Simulation summary

Q: What does r²SCAN give for TiVO4 (010) [Cmmm, #65] (13.1 Å film)?
A: The total magnetic moment per atom is 0.17 μB per atom.

Q: What does RPBE give for cobalt [Fm-3m, #225]?
A: The total magnetic moment per atom is 1.62 μB per atom.
Experiment gives Co (Fm-3m) a saturation moment per atom of 1.7 μB (fcc, bulk phase value).

Q: What does GGA-PBEsol give for Co2Pd (110) [I4/mmm, #139] (3.7 Å film)?
A: The total magnetic moment per atom is 1.41 μB per atom.

Task: estimate the PBE+rVV10L result for a (110) film of MnZnS2 (about 7 Å thick ({100} on the underlying cubic axes), with Ba for the outermost Mn).
Answer: total magnetic moment per atom 0.37 μB per atom

Q: What does PW91 give for CrTaC2 (10-10) [R-3m, #166] (3.6 Å film)?
A: The total magnetic moment per atom is 0.32 μB per atom.

Q: What does GGA-PBE give for nickel?
A: The total magnetic moment per atom is 0.66 μB per atom.
Measurements on it find a saturation moment per atom of 0.606 μB (fcc, 0 K).

Q: What does GGA-PBE give for a two-dimensional (2D) nanosheet of nickel(II) oxide?
A: The total magnetic moment per atom is 0.57 μB per atom.

Task: estimate the GGA-PBE result for CsCl-type iron rhodium (110) (10.6 Å film).
Answer: total magnetic moment per atom 2.13 μB per atom

Task: estimate the B3LYP result for GdSc4In3O12 [P3m1, #156].
Answer: total magnetic moment per atom 0.35 μB per atom

Task: estimate the GGA-PBE result for CsCl-type CoFe (110) (11.9 Å film).
Answer: total magnetic moment per atom 2.22 μB per atom

Q: What does HSE06 give for Bi3Fe3S8 [R-3m]?
A: The total magnetic moment per atom is 0.93 μB per atom.

Task: estimate the GGA-PBEsol result for a thin (110)-oriented layer of CoHf (about 9 Å thick, with Al for the outermost Hf).
Answer: total magnetic moment per atom 0.21 μB per atom

Q: What does GGA-PBE give for cobalt aluminide (010) [C2/m, #12] (5.8 Å film)?
A: The total magnetic moment per atom is 0.47 μB per atom.

Q: What does GGA-PBEsol give for Fe3Ni (010) [Cmmm, #65] (5.8 Å film)?
A: The total magnetic moment per atom is 2.17 μB per atom.

Q: What does GGA-PBE give for VMnP (100) [P4/nmm, #129] (8.7 Å film) (remark: doubtful)?
A: The total magnetic moment per atom is 0.52 μB per atom.

Q: What does GGA-PBEsol give for Cr2AlAs (100) [P2_1, #4] (14.0 Å film)?
A: The total magnetic moment per atom is 0.26 μB per atom.

Q: What does PBE+D3(BJ) give for a two-dimensional (2D) nanosheet of TiPS3 [R-3, #148] (2 layers) (remark: doubtful)?
A: The total magnetic moment per atom is 0.13 μB per atom.

Task: estimate the LDA (VWN) result for B2 MnPd (110) (13.0 Å film) (remark: not the ground state).
Answer: total magnetic moment per atom 2.20 μB per atom

Task: estimate the GGA-PBE result for the (110) surface of MnNi2 [I4/mmm] (9.3 Å film).
Answer: total magnetic moment per atom 1.61 μB per atom

Task: estimate the r²SCAN result for Fe3Co2Al (110) [P4/mmm, #123] (7.9 Å film).
Answer: total magnetic moment per atom 1.95 μB per atom

Q: What does vdW-DF-cx give for the (010) surface of CoPtNi [Imm2] (3.6 Å film)?
A: The total magnetic moment per atom is 1.05 μB per atom.

Q: What does r²SCAN give for chromium arsenide (010) [Pnma, #62] (5.4 Å film)?
A: The total magnetic moment per atom is 1.51 μB per atom.

Task: estimate the PW91 result for the (110) surface of Mn2GaAl [Pmmm] (13.0 Å film).
Answer: total magnetic moment per atom 1.34 μB per atom

Task: estimate the PBE+D3(BJ) result for a sheet of Ti2Cl3Br3 [R3] (2 layers).
Answer: total magnetic moment per atom 0.25 μB per atom

Q: What does r²SCAN give for a thin (10-10)-oriented layer of AgTiGe (about 12 Å thick (on the ordered crystal's own axes), with Pd for the outermost Ag)?
A: The total magnetic moment per atom is 0.25 μB per atom.

Q: What does BLYP give for L12 Ni3Fe [Pm-3m]?
A: The total magnetic moment per atom is 1.20 μB per atom.
Experimentally, Ni3Fe (Pm-3m) has a saturation moment per atom of 1.183 μB (magnetic induction).

Q: What does LDA give for KCoMnAs2 (100) [I-4m2, #119] (7.6 Å film)?
A: The total magnetic moment per atom is 0.59 μB per atom.

Task: estimate the LDA result for a two-dimensional (2D) nanosheet of chromium diselenide.
Answer: total magnetic moment per atom 0.72 μB per atom

Task: estimate the GGA-PBE result for Fe2PtPd (110) [Pmmm, #47] (4.3 Å film).
Answer: total magnetic moment per atom 1.74 μB per atom

Task: estimate the r2SCAN+rVV10 result for NiFe (11-20) [P-6m2, #187] (8.6 Å film).
Answer: total magnetic moment per atom 1.81 μB per atom

Task: estimate the LDA result for CoCu [R-3m].
Answer: total magnetic moment per atom 0.69 μB per atom

Task: estimate the LDA result for MnAu4 (110) [I4/m, #87] (13.7 Å film).
Answer: total magnetic moment per atom 0.84 μB per atom